First-principles data

Formula, Symmetry, Case, Method, Result, experiment
tetragonal Y12Al7As, I4/mcm, -, r2SCAN meta-GGA, mean Bader basin volume (Y) 19.1 Å³; mean Bader basin volume (Al) 37.4 Å³; mean Bader basin volume (As) 31.9 Å³, -
monoclinic K3LiNp2Te6, C2/m, -, r2SCAN+rVV10, mean Bader basin volume (K) 22.4 Å³; mean Bader basin volume (Li) 4.6 Å³; mean Bader basin volume (Np) 22.4 Å³; mean Bader basin volume (Te) 50.7 Å³, -
monoclinic NaAgUS3, P21/m, -, r2SCAN meta-GGA, formation energy -1.3 eV/atom, -
rhombohedral Al2Ti5N3, R-3m, -, r2SCAN meta-GGA, width of hyperbolic range 0.00 eV; mean interband ε2 from 800 to 2500 nm 35, -
hexagonal LaPt3Al2, P6/mmm, -, r2SCAN meta-GGA, resistivity times mean free path along worst axis 26.8 ×10⁻¹⁶ Ω m², -
LaAgSnTe3, P21/m, -, r2SCAN+rVV10, elastic constant (C46) -2.1 GPa, -
tetragonal MgRuGe, P4/nmm, -, r2SCAN meta-GGA, mean Bader basin volume (Mg) 6.6 Å³; mean Bader basin volume (Ru) 20.1 Å³; mean Bader basin volume (Ge) 25.0 Å³, -
monoclinic HfAu4In, C2/m, -, r2SCAN meta-GGA, volume 19 Å³/atom, -
rhombohedral CuTaO3, R-3, -, r2SCAN meta-GGA, "electrons per atom (filled shells, Cu 3d) 9.8; band centre from the valence band top (filled shells, Cu 3d) -0.56 eV; electrons per atom (filled shells, Ta 5d) 2.4; band centre from the valence band top (filled shells, Ta 5d) -6.28 eV; electrons per atom (filled shells, O 2p) 4.9; band centre from the valence band top (filled shells, O 2p) -5.34 eV", -
tetragonal ZrCoGa5, P4/mmm, -, r2SCAN meta-GGA, plasma frequency 5.03 eV; rms Fermi velocity 7.08 ×10⁵ m/s; resistivity times mean free path 14.6 ×10⁻¹⁶ Ω m²; lowest plasma frequency 3.21 eV; highest plasma frequency 5.72 eV; resistivity times mean free path along best axis 11.6 ×10⁻¹⁶ Ω m², -
tetragonal TaMoRh6, P4/mmm, -, r2SCAN meta-GGA, nearest neighbours (Rh–Rh) 2.68 Å; nearest neighbours (Mo–Rh) 2.70 Å; nearest neighbours (Ta–Rh) 2.72 Å, -
hexagonal Ti4AgGaC2, P63/mmc, -, r2SCAN meta-GGA, wavelength (dip in reflectance) 410 nm; reflectance (dip in reflectance) 39 %, -
tetragonal ZrRh2Ag, P4/mmm, -, r2SCAN meta-GGA, interband ε2 (3 eV) 25; interband ε2 (5 eV) 6.8, -
rhombohedral Y4RuPd2, R-3m, -, r2SCAN meta-GGA, plasma frequency 3.76 eV; rms Fermi velocity 4.98 ×10⁵ m/s; resistivity times mean free path 18.1 ×10⁻¹⁶ Ω m²; lowest plasma frequency 3.74 eV; highest plasma frequency 3.79 eV; resistivity times mean free path along best axis 17.7 ×10⁻¹⁶ Ω m², -
tetragonal ScCo2Ge2, I4/mmm, -, r2SCAN meta-GGA, net magnetic moment 0.0 μB/atom, -
tetragonal LiAcMgPt2, I-4m2, -, r2SCAN meta-GGA, mean Bader basin volume (Li) 3.5 Å³; mean Bader basin volume (Ac) 24.5 Å³; mean Bader basin volume (Mg) 7.1 Å³; mean Bader basin volume (Pt) 35.3 Å³, -
triclinic C20H28CuN10O8, P-1, -, r2SCAN+rVV10, computed band gap 2.0 eV, -
Ba21Si2O5, Fd-3m, -, r2SCAN meta-GGA, net magnetic moment 0.0 μB/atom, -
monoclinic molybdenum diphosphide, C2/m, -, r2SCAN meta-GGA, bulk modulus 186 GPa, MoP2 (Cmc21): bulk modulus 238 GPa (equation-of-state fit to compression data)
triclinic C16H26Cl4N2O8Pt, P-1, -, r2SCAN+rVV10, electron mass (at 25° from a) 2.7 m_e; electron mass (at 4° from [11−1]) 5.0 m_e, -
triclinic manganese sulfate, P-1, -, HSE06 hybrid DFT, computed band gap 4.4 eV, -
rhombohedral Cs4RbK3Cl8, R-3m, -, r2SCAN+rVV10 shifted to the HSE06 gap, onset of direct absorption at 1 per μm 6.34 eV; computed onset above band gap 0.04 eV; onset of direct absorption at 10 per μm 6.91 eV; direct absorption at 589 nm 0.00 per μm; efficiency of an ideal solar cell 0.5 μm thick by direct absorption 0.0 %, -
tetragonal Pt12AlSn3, P4/mmm, Mössbauer signal from 119Sn nuclei, r2SCAN meta-GGA, mean isomer shift against CaSnO3 or SnO2 1.44 mm/s, -
hcp In, P63/mmc, -, r2SCAN meta-GGA, nearest neighbours (In–In) 3.33 Å, -